Simulation summary

compound & symmetry & case & method & remark & result & measured \\
\hline
RbAuSe (rubidium gold selenide) & Cmcm, No. 63 & +2.4% biaxial strain in the (100) plane, other dimensions held & HSE06@PBE & - & theoretical E_g (direct) 2.823 eV & - \\
TaNiSi2 (tantalum nickel silicide) & I4/mmm, No. 139 & at 5 GPa & LDA & - & theoretical band gap 0.00 eV & - \\
YNiGa & Pnma & - & PBE & - & magnetic moment per atom 0.00 μB per atom & - \\
SnGe2SiO8 & P2/m, No. 10 & - & PBEsol & - & mean atomic volume 9.7 A^3/atom & - \\
zinc blende GaN & - & - & LDA & without LO-TO splitting & highest phonon wavenumber at q = 0 (without LO–TO splitting) 553 cm^-1 & highest zone-centre phonon 552 cm⁻¹ \\
TaPb2CGe2 & P3m1, No. 156 & - & SCAN & - & electronic density of states near the Fermi level (within about 0.2 eV) 0.426 states/eV per atom & - \\
Bi3SbTe6 & - & freestanding sheet & PBEsol & - & E_vac − E_CBM 4.43 eV & - \\
SrSnCSe & R3m, No. 160 & at 2 GPa & optB88-vdW & doubtful & electronic density of states near the Fermi level (within about 0.2 eV) 0.342 states/eV per atom & - \\
MnCoNi6 & P4/mmm & -2% uniaxial strain along [001] & MEAM (force field) & - & mean atomic volume 11.1 A^3/atom & - \\
BrF3 & Cmc2_1, No. 36 & - & r²SCAN+D3(BJ) & - & theoretical band gap 2.50 eV & - \\
SnGe (tin germanide) & P6_3mc, No. 186 & - & PET-OMAD-S (machine-learned potential) & - & lowest optical-branch frequency at the BZ center (negative for an imaginary mode) 37.17 cm^-1 & - \\
orthorhombic BaTiO3 & - & +1.5% uniaxial strain along [010] & GW (G0W0@PBE) & - & theoretical band gap 3.88 eV & unstrained BaTiO3 (P4mm): band gap 3.1 eV (bulk) \\
Sc2AlN3 & P-3m1 & - & HSE03 & - & theoretical E_g (direct) 2.260 eV & - \\
ZrPtAs2Cl2 & P2/m, No. 10 & at 1.5 GPa & r²SCAN+D3(BJ) & - & theoretical band gap 0.00 eV & - \\
YAgGe (yttrium silver germanide) & P-62m, No. 189 & -2% uniaxial strain along [11-20] & r2SCAN & - & a 7.125 Å; lattice parameter c 4.235 Å; theoretical density 7.299 g cm⁻³; mean NN distance 2.780 Å; shortest bond length from Ge to its first coordination sphere 2.684 Å; longest Ge–neighbour distance in the first coordination sphere 3.014 Å & - \\
ZrTiCl8 (zirconium titanium chloride) & P2, No. 3 & +1.5% biaxial strain in the (001) plane & r²SCAN+D3(BJ) & - & total energy per atom referenced to zero strain 0.838 meV atom⁻¹; mean in-plane stress σ_∥ (positive = tensile) 0.576 GPa & - \\